Calculated properties

BSb in F-43m was studied in LAK, where its E_f equals 0.34 eV/atom.
Within PBE0, orthorhombic FeTmO3 is found to have an ε_∞ of 4.89.
Within HSEsol, Tm2CdS4 in Fd-3m is found to have a lattice parameter along the a axis of 11.013 Å. Measurements on it find a = 11.085 Å (experimental value from ICSD).
PtLa in Cmcm was studied in DFT-PBEsol, where its lattice parameter along the a axis equals 3.937 Å, its lattice parameter b equals 10.983 Å and its cell length c equals 4.499 Å. In experiments on it, a = 3.974, b = 11.037, c = 4.558 Å (on the paper's own axes).
zircon-type LuVO4 in I41/amd (on the r2SCAN structure) was studied in HISS, where its calculated minimum direct energy gap equals 5.18 eV. When LuVO4 (I41/amd) is measured, the band gap is 3.76 eV (optical absorption).
K2SO4 in Pnma was studied in RPBE (remark: without LO-TO splitting), where its maximum zone-center phonon frequency (no LO-TO splitting) equals 1097 1/cm. Experiment gives it a highest zone-centre phonon of 1146 cm⁻¹ (powder, Raman).
Within CAM-B3LYP, chalcopyrite CuGaTe2 in I-42d (on the r2SCAN+rVV10 structure) is found to have a calculated band gap of 3.70 eV. In experiments on it, the band gap is 1.23 eV (chalcopyrite).
ZnSc2S4 in Fd-3m was studied in vdW-DF2, where its E_f equals -1.77 eV/atom.
Bi7O5F11 in C2 was studied in LAK, where its E_f equals -2.29 eV/atom.
1T-FeI2 was studied in MS2, where its lattice parameter along the a axis equals 3.837 Å and its cell length c equals 6.979 Å. Experimentally, FeI2 (P-3m1) has a = 4.04, c = 6.75 Å (CdI2 type).
C14 Al2Zr was studied in revPBE, where its V/N equals 18.0 Å^3/atom.
Within RPA, wurtzite CdS (after r2SCAN+rVV10 structural relaxation) is found to have an E_f of -0.78 eV/atom. In experiments on it, the formation enthalpy is -144 kJ/mol, or -0.746 eV/atom (298 K).